compound & space group & case & lab value & functional & remark & calculated lowest direct bandgap [eV] \\
\hline
SiO₂ & Ima2, #46 & pressurized to 4 GPa & SiO2 (P42/mnm) at ambient pressure: optical gap = 8.75 eV (single crystal, 290 K, optical absorption threshold) & HSE06@PBE & - & 7.874 \\
Na3OI & Pm-3m & -2.4% biaxial strain in the (001) plane & - & GW (G0W0@PBE) & - & 3.352 \\
MgCdZn₆O₈ & Cm, #8 & biaxial ε∥ = +1%, (001) plane & - & LDA & - & 0.862 \\
RbAuC₂N₂ & R3̄, #148 & - & - & PBE0@PBE & - & 5.066 \\
BaTiO3 & C2221 & - & BaTiO3 (tetragonal, P4mm): smallest direct gap = 3.05 eV (single crystal, 298 K, from k^2 extrapolation, optical absorption edge) & PBEsol & - & 2.136 \\
LiPSe₂ & Cc, #9 & - & - & HSE06@PBE & - & 1.504 \\
B-Ta₂O₅ & - & - & Ta2O5 (Amm2): band gap = 4.0 eV (powder, diffuse reflectance) & HSE06@PBE & - & 5.213 \\
PbFCl-type LaOCl & - & biaxial ε∥ = -3%, (001) plane & - & HSE06@PBE & - & 6.119 \\
LiInSe2 & Pna21 & -3% biaxial strain in the (010) plane & unstrained LiInSe2 (Pna21): band gap = 2.85 eV & r2SCAN+rVV10 & - & 2.173 \\
Al₂Ga₂P₃As & Pm, #6 & - & - & PBEsol & - & 1.315 \\
Sr₄As₂O & I4/mmm, #139 & - & - & mBJ & - & 1.897 \\
SiGe & P3m1, #156 & - & - & WC & - & 0.428 \\
BaInP & I4₁md, #109 & - & - & PBE0 & doubtful: the step to a band edge, which was taken from another method's bands, may not hold here & 0.827 \\
Ga₂AlPSb₂ & Imm2, #44 & - & - & HSE06@PBE & - & 0.718 \\
Cd₂SSe & R3m, #160 & biaxial ε∥ = +1.5%, (0001) plane & - & r2SCAN & - & 1.130 \\
Al₅C₃N & P6₃mc, #186 & - & - & PBEsol & - & 1.488 \\